Calculated properties

| Crystal | Symmetry | Method | Cell volume per atom [Å³/atom] | experimental value |
|---|---|---|---|---|
| cubic dipotassium hexafluoromanganate | - | PBE | 16.3 | - |
| SrPt2As2 | I4/mmm | r2SCAN | 20.6 | - |
| KCuZrSe3 | Cmcm | PBE | 24.9 | - |
| rhombohedral Hf5Sn2Se12 | R-3m | r²SCAN+rVV10 | 26.4 | - |
| orthorhombic YCoSi2 | Cmcm | r2SCAN | 16.1 | - |
| rhombohedral MnIr2Ga4 | R-3m | r2SCAN | 15.1 | - |
| triclinic MgSn(OH)6 | P1 | PBEsol | 7.8 | - |
| CsRbBr2 | Fm-3m | r²SCAN+rVV10 | 36.5 | - |
| hexagonal Mn2PbSb | P-6m2 | r2SCAN | 22.3 | - |
| rhombohedral CsMnFe3F12 | R3m | r2SCAN | 16.9 | - |
| monoclinic Na3Tl3Pb2F10 | C2/m | r2SCAN | 16.5 | - |
| Na2Cd4S5 | R3m | r²SCANh | 24.1 | - |
| hessite (disilver telluride) | - | r²SCAN+rVV10 | 23.6 | volume = 22.56 Å³/atom (297 K, diffraction) |
| orthorhombic K2CrOF5 | Cmcm | r²SCAN+U | 15.0 | - |
| tetragonal LaBiOSe2 | P4/nmm | r2SCAN | 25.3 | - |
| hexagonal Mn4SnSb3 | P-6m2 | r2SCAN | 21.4 | - |